Simulation summary

[MACE-MPA-0 (machine-learned potential)] hexagonal TiPdSi (titanium palladium silicide) in P63mc (remark: doubtful: it relaxed to a cell whose proportions differ from the given one's by over 8%): elastic-constant Debye temperature T_D = 365.7 K
[PET-OMat-S (machine-learned potential)] rhombohedral Be2Zn2STe3 in R3m: ΔE_f = -0.5 eV atom⁻¹
[HSE06] trigonal Cd2MgSSe2 in P-3m1: calculated lowest direct band-gap energy E_dir = 2.050 eV
[PET-OMat-S+D3(BJ) (machine-learned potential)] monoclinic K2AuCuTe2 (potassium gold copper telluride) in C2/m (remark: without LO-TO splitting): highest-frequency Γ mode without LO–TO splitting = 265 cm-1
[HSE06] tetragonal intermetallic ZrVCu2Ga4 in P4mm, +1.5% strain applied along the [100] axis: atomic volume = 15 Å³ per atom
[MEAM (force field)] D024 TiPt3 in P63/mmc, +2% biaxial strain parallel to (0001): elastic strain energy = 13.52 meV per atom, average of the two in-plane principal stresses (tension taken as positive) = 6.750 GPa
[r2SCAN] tetragonal Bi2O2Se in I4/mmm: atomic volume = 19 Å³ per atom; vs experiment: volume = 18.49 Å³/atom (diffraction)
[vdW-DF3-opt2] Ge3Bi2Te6 in R-3m: calculated lowest direct band-gap energy E_dir = 0.694 eV; vs experiment: band gap = 0.24 eV (0 K)
[BEEF-vdW] monoclinic intermetallic NbVPd10 in C2/m: net spin moment = 0.1 Bohr magnetons per atom
[PET-OMat-S (machine-learned potential)] CaAg6Ge2 in P4/mmm, +1% biaxial strain in the (001) plane: atomic volume = 20 Å³ per atom
[LDA] monoclinic TiSeS4 in P2/m, -3.6% biaxial strain parallel to (100) (remark: doubtful: it relaxed to a cell whose proportions differ from the given one's by over 8%): elastic strain energy = 27.75 meV per atom, average of the two in-plane principal stresses (tension taken as positive) = -6.918 GPa
[LDA] cubic NaTaO3 in Pm-3m (remark: doubtful): electron effective mass m* = 0.38 m₀
[r2SCAN] tetragonal intermetallic LaPt2Zn2 in I4/mmm: D(E) averaged from about 0.2 eV below to about 0.2 eV above E_F = 0.426 states/eV per atom
[SevenNet-0 (machine-learned potential)] monoclinic La2AgAs2O in C2/m (remark: doubtful: it relaxed to a cell whose proportions differ from the given one's by over 8%; without LO-TO splitting): highest-frequency Γ mode without LO–TO splitting = 357 cm-1
[r2SCAN+D3(BJ)-ATM] triclinic C6H4BrNO2 in P-1, under 1.5 GPa pressure (remark: doubtful): electron effective mass m* = 1.24 m₀
[rVV10] trigonal YbCl2 (ytterbium chloride) in P-3m1 (remark: doubtful: two programs disagree under rVV10): harmonic average of the effective mass of holes over crystal directions = 8.036 m₀
[rVV10] trigonal VPt3Se4Te4 in P3m1, (10-10)-layered antiferromagnetic order: D(E) averaged from about 0.4 eV below to about 0.4 eV above E_F = 0.495 states/eV per atom, largest single-site spin moment (m_max) = 1.532 Bohr magnetons, ΔE with respect to the FM-initialized state = 17.15 meV per V atom
[r2SCAN] TiRu8 in I4/mmm: atomic volume = 14 Å³ per atom
[rev-vdW-DF2] monoclinic CaClI in C2/m: compression modulus = 15 GPa
[HSEsol] AgScSeS in R3m: electron effective mass m* = 1.02 m₀
[MS1] tetragonal intermetallic NbRu3 in I4/mmm: D(E) averaged from about 0.2 eV below to about 0.2 eV above E_F = 0.992 states/eV per atom, mean Fermi velocity ⟨v_F⟩ = 4.674 10⁵ m/s
[LDA] monoclinic C12H8AgN5O3 in C2, under 3 GPa pressure: harmonic average of the effective mass of holes over crystal directions = 3.226 m₀
[PET-MAD-S 1.6+D3(BJ) (machine-learned potential)] tetragonal LaAg2O4 (lanthanum silver oxide) in I41/a: atomic volume = 14 Å³ per atom
[PBEsol] Cu5Si in Amm2: ΔE_f = 0.0 eV atom⁻¹